compound & space group & system & theory & remark & result & measured \\
\hline
MoReSe4 & P-6m2 & - & DFT-LDA & - & electronic DOS in a window of about ±0.2 eV centered on the Fermi energy 0.563 states/eV per atom & - \\
ordered Ge0.25Si0.75O2 & C2/m, #12 & +1% biaxial strain parallel to (100) & DFT (PBEsol) & - & hole effective mass (harmonic mean over directions) 1.242 m0; elastic strain energy 2.556 meV per atom; average in-plane stress (σ_xx + σ_yy)/2 (tensile > 0) 5.298 GPa & - \\
Lu2Ge2O5 & P-3m1 & - & rVV10 & - & crystal density 7.302 g/cm3; mean NN distance 2.292 angstrom; lattice parameter along the a axis 3.433 angstrom; length of lattice vector c 12.82 angstrom & - \\
AlCu2Ag & P3m1, #156 & at a pressure of 2.5 GPa & DFT (PBEsol) & - & lattice parameter along the a axis 4.207 angstrom; length of lattice vector c 10.40 angstrom; crystal density 8.187 g/cm3; mean NN distance 2.505 angstrom; shortest Ag nearest-neighbour distance 2.566 angstrom; longest Ag–neighbour distance in the first coordination sphere 3.114 angstrom & - \\
Zn3MgCa2O6 & R3, #146 & -1% biaxial strain parallel to (0001) & DFT (PBE) & - & volume 13.8 Å^3/atom & - \\
tin dioxide & P-3m1, #164 & - & PBE+D3(BJ) & - & static ε_r 8.6 & SnO2 (P42/mnm): static permittivity = 9 (ceramic) \\
SnSSe & - & nanosheet & r2SCAN+rVV10 & doubtful & ionization potential (IP) 6.42 eV & - \\
Ti3TaSi8 & Pmm2, #25 & - & SCAN & - & electronic DOS in a window of about ±0.4 eV centered on the Fermi energy 0.304 states/eV per atom & - \\
cubic zirconium dioxide & Fm-3m, #225 & - & DFT (PBE) & - & volume 11.2 Å^3/atom & volume = 11.34 Å³/atom (diffraction) \\
cubic cesium zirconium iodide & - & +1.6% biaxial (001) strain at constant perpendicular cell length & PBE0@PBE & - & theoretical electronic band gap 3.72 eV & - \\
antimony(III) telluride & - & nanosheet & HSEsol & - & ionization potential (IP) 5.39 eV & - \\
tantalum & Im-3m, #229 & - & DFT (PBE) & - & volume 18.3 Å^3/atom & volume = 18.06 Å³/atom (diffraction) \\